Measurements on BaSiN2 (Cmce) find a volume of 15.09 Å³/atom (150 K, diffraction). When BaSiN2 (Cmce) is calculated with PBEsol, at 300 K with vibrations, the volume at 300 K with vibrations by PBEsol is 15.11 Å³ per atom.
Measurements on GaO(OH) (Pnma) find a formation enthalpy of -705.1 kJ/mol (powder, from solubility measurements and heat-capacity entropy). When GaO(OH) (Cm) is calculated with r2SCAN meta-GGA, the formation energy is -1.71 eV/atom.
When LaSiI (P-3m1) is calculated with optB86b-vdW, the volume is 30.2 Å³/atom.
When KYSe2 (Fd-3m) is calculated with r2SCAN meta-GGA, the density is 4.14 g/cm³, the energy above competing phases is 32 meV/atom and the cohesive energy is 4.53 eV/atom.